Simulation summary

ZnSe (space group R3m) | optB88-vdW | volume: 23.3 Å³ per atom [expt.: ZnSe (F-43m): volume 22.76 Å³/atom (diffraction)]
InAlPAs (space group Pmm2), +3% uniaxial strain along [001] | PET-OMat-S (machine-learned potential) | volume: 25.1 Å³ per atom
CuAg5 (space group Cmmm) | EAM (force field) | volume: 16.2 Å³ per atom
CdAgSbS<sub>4</sub> (space group C2), I-4 order | HSE06 | volume: 27.4 Å³ per atom
Pd<sub>2</sub>V<sub>5</sub> (space group I4/mmm) | r²SCAN | volume: 13.8 Å³ per atom
Ag<sub>3</sub>Sr (space group P6<sub>3</sub>/mmc) | r²SCAN+SOC | volume: 24.5 Å³ per atom
In<sub>4</sub>IrSc<sub>5</sub> (space group P4/mmm), -0.5% biaxial strain in the (001) plane | r²SCAN | volume: 21.2 Å³ per atom
BiKSTe (space group Cm) | PET-OMAD-S+D3(BJ) (machine-learned potential) | volume: 29.8 Å³ per atom
CdLiAgSiSe<sub>4</sub> (space group I-4) | PET-OMat-S (machine-learned potential) | volume: 25.5 Å³ per atom
Sn3Ge3Se5Te (space group P4mm), +0.8% biaxial strain in the (001) plane | HSE06 | volume: 26.4 Å³ per atom
Re<sub>2</sub>Ti<sub>2</sub>S<sub>7</sub>Se (space group P3m1), at 2 GPa | r²SCAN+D3(BJ) | volume: 18.0 Å³ per atom
LiHf2Cl6 (space group P-31m), at 2 GPa | HISS | volume: 20.5 Å³ per atom